First-principles data

Calculations on MgZn5S2Se2Te2 (space group C2) with DFT (PBEsol) yield an average volume per atom of 23.6 Å^3/atom.

With OFR2, we obtain for VRh (space group Pm-3m) an average volume per atom of 13.7 Å^3/atom. As measured, VRh (P4/mmm) has a volume of 13.58 Å³/atom (diffraction).

Calculations on VW2N3 (vanadium tungsten nitride) (space group R32) with hybrid DFT (HSE06) yield an average volume per atom of 9.5 Å^3/atom.

Calculations on HgZn2S2Te (space group P3m1) with r2SCAN+D3(BJ)+SOC yield an average volume per atom of 23.9 Å^3/atom.

With r2SCAN-L, we obtain for Ag2UO4 (space group I4/mmm) an average volume per atom of 15.5 Å^3/atom.

Calculations on Ga2SbP (space group P-4m2) with r2SCAN+D3(BJ)-ATM yield an average volume per atom of 24.0 Å^3/atom.

Calculations on Zn2Si2PAs3 (space group C2) (+2% biaxial strain in the (001) plane) with DFT (r2SCAN) yield an average volume per atom of 21.3 Å^3/atom.

Calculations on AgBiF4 (silver bismuth fluoride) (space group I4_1/amd) (+0.8% isotropic strain within the (001) plane) with PBEsol+D3 yield an average volume per atom of 15.1 Å^3/atom.

With MS-PBEl, we obtain for Sr2Ag intermetallic (space group Pnnm) an average volume per atom of 45.4 Å^3/atom.

Calculations on ZnPb3S4 (zinc lead sulfide) (space group C2/m) with DFT (PBEsol) yield an average volume per atom of 23.3 Å^3/atom.

With CHGNet 0.3.0 (machine-learned potential), we obtain for Mn2CoIn (space group F-43m) (remark: not the ground state) an average volume per atom of 14.3 Å^3/atom.

Calculations on Mg3Pt2Au intermetallic (space group P4/mmm) with PET-OMat-S (machine-learned potential) yield an average volume per atom of 16.5 Å^3/atom.

Calculations on Cd7ZnS8 (space group P3m1) with DFT (PBEsol) yield an average volume per atom of 24.0 Å^3/atom.

Calculations on rocksalt magnesium selenide (space group Fm-3m) with r2SCAN-L yield an average volume per atom of 20.2 Å^3/atom.

Calculations on ZnP2Te (space group R3m) with r2SCAN+D3(BJ) yield an average volume per atom of 21.5 Å^3/atom.

With DFT (LDA), we obtain for Ba2CuAgC (barium copper silver carbide) (space group P4/mmm) an average volume per atom of 24.1 Å^3/atom.

Calculations on Zr2Nb2AlGa intermetallic (space group Cmcm) with r2SCAN+SOC yield an average volume per atom of 19.2 Å^3/atom.

With r2SCAN+D3(BJ), we obtain for Be2SbN3 (space group Cmc21) (at 10 GPa) an average volume per atom of 9.1 Å^3/atom.

With DFT (LDA), we obtain for Pt (space group Fm-3m) an average volume per atom of 14.7 Å^3/atom. When it is measured, the volume is 15.09 Å³/atom (diffraction).

Calculations on gallium(III) oxide (space group Pbcn) (+1% isotropic strain within the (100) plane) with PET-OMat-S+D3(BJ) (machine-learned potential) yield an average volume per atom of 9.8 Å^3/atom. Experiment gives unstrained Ga2O3 (C2/m) a volume of 10.44 Å³/atom (273 K, diffraction).

Calculations on Mn2CoGe (manganese cobalt germanide) (space group F-43m) (+0.75% [001] uniaxial strain) with DFT (PBEsol) (remark: doubtful) yield an average volume per atom of 11.3 Å^3/atom.

With DFT (PBEsol), we obtain for GaAl2N3 (space group I-4m2) (-3% uniaxial strain along [001]) an average volume per atom of 10.7 Å^3/atom.

With DFT (r2SCAN), we obtain for HfMg (space group P4/nmm) an average volume per atom of 22.5 Å^3/atom.

Calculations on Ti3Cu4Ga2 (space group P-62m) with DFT (PBEsol) yield an average volume per atom of 13.9 Å^3/atom.

Calculations on MoVC (space group I-42d) with r2SCAN+SOC yield an average volume per atom of 11.9 Å^3/atom.

With DFT (LDA), we obtain for CdHg2ZnS4 (cadmium mercury zinc sulfide) (space group Cm) an average volume per atom of 23.2 Å^3/atom.

With r2SCAN-L, we obtain for Ga2Se2Te (space group I4_1md) (+1% [001] uniaxial strain) an average volume per atom of 29.3 Å^3/atom. Experimentally, unstrained Ga2Se2Te (I41md) has a volume of 28.26 Å³/atom (diffraction).

With DFT (r2SCAN), we obtain for Sc3N2 (scandium nitride) (space group P-3m1) (+1% isotropic strain within the (0001) plane) an average volume per atom of 14.4 Å^3/atom.

Calculations on B19 NbPt with DFT (r2SCAN) yield an average volume per atom of 16.2 Å^3/atom.

Calculations on KCdCl2Br (space group P4/mmm) with DFT (PBEsol) yield an average volume per atom of 28.9 Å^3/atom.

Calculations on BaCa2LaNi intermetallic (space group P4/mmm) with r2SCAN+rVV10 yield an average volume per atom of 36.6 Å^3/atom.

Calculations on Ta3Hg intermetallic (space group Pm-3n) with DFT (r2SCAN) yield an average volume per atom of 18.3 Å^3/atom.